Ni3ZnAl2 (1 1 0) (P4/mmm) (4.1 Å film) was studied in GGA-PBEsol, where its surface energy equals 1.84 J/m2.
Within HSE, ordered Cd0.8Hg0.2S0.8Se0.2 (0 1 0) (Cm) (8.3 Å film) is found to have a surface energy of 0.33 J/m2.
A P dopant on a S site (next to 6 Y) in SrY2S3 (P-3m1) (1 in 12) was studied in r²SCAN, where its density of states within about 0.4 eV of the Fermi level equals 0.285 states/eV per atom.
Within HSE, Au substituting for Cd in CdP2 (Pna21) (1 in 8) is found to have a calculated widest gap near the Fermi level of 1.855 eV and a calculated gap between filled and empty levels of 0.000 eV. Measurements on undoped CdP2 (P43212) find a band gap of 2.02 eV (single crystal, 293 K).
Within GGA-PBEsol, Nb4V2Mo3 (11-20) (P-3m1) (6.7 Å film) is found to have a surface energy of 2.77 J/m2.
Ba2Cu4Zn5 (0 0 1) (C2/m) (18.7 Å film) was studied in r²SCAN, where its surface energy equals 0.77 J/m2.
Within HSE, ordered Sr1.5Ca1.5Sn5 (C2) is found to have a density of states within about 0.4 eV of the Fermi level of 0.336 states/eV per atom and an energy of mixing from Sr3Sn5 and Ca3Sn5 in the Cmcm structure of 14.33 meV/atom.
Within r2SCAN+rVV10, a neutral vacancy on the K sublattice in RbKMnF6 (F-43m) (36-atom cell) is found to have a net spin moment of the cell of 11 μB and a largest spin moment on one atom of 2.392 μB.
A neutral O vacancy (site 5 of 8) in Ta2NbSbO10 (Cm) (28-atom cell, from the pure elements) was studied in GGA-PBEsol, where its formation energy equals 2.06 eV.
Ca4MgIn3 (R-3m) was studied in mBEEF (remark: doubtful: it includes the strain energy of another functional's geometry), where its formation energy equals -0.44 eV/atom.
Within GGA-PBEsol, Y3Ag2In (1 0 1) (P4/mmm) (3.4 Å film) is found to have a calculated band gap of 0.00 eV.
A neutral Sn-on-Se antisite (next to 2 Ge and 1 Sn) in a sheet of Ge6SnSe8 (30-atom cell, from the pure elements) was studied in r²SCAN (remark: doubtful: it includes the strain energy of another functional's geometry), where its formation energy equals 1.61 eV.
Within r²SCAN, an Al dopant on a Sn site in TiV5Sn2 (P-4m2) (1 in 8) is found to have a density of states within about 0.4 eV of the Fermi level of 1.302 states/eV per atom.
A neutral vacancy on the As sublattice in Ba2As (Fm-3m) (24-atom cell) was studied in HISS, where its density of states within about 0.4 eV of the Fermi level equals 0.650 states/eV per atom.
LaZrNbN3 (P21/m) was studied in PET-OMAD-S (machine-learned potential), where its volume equals 13.1 Å³/atom.
Within HSE, Pd2CuAl (1 0 0) (I4/mmm) (8.0 Å film) (remark: doubtful) is found to have a density of states within about 0.2 eV of the Fermi level of 0.297 states/eV per atom.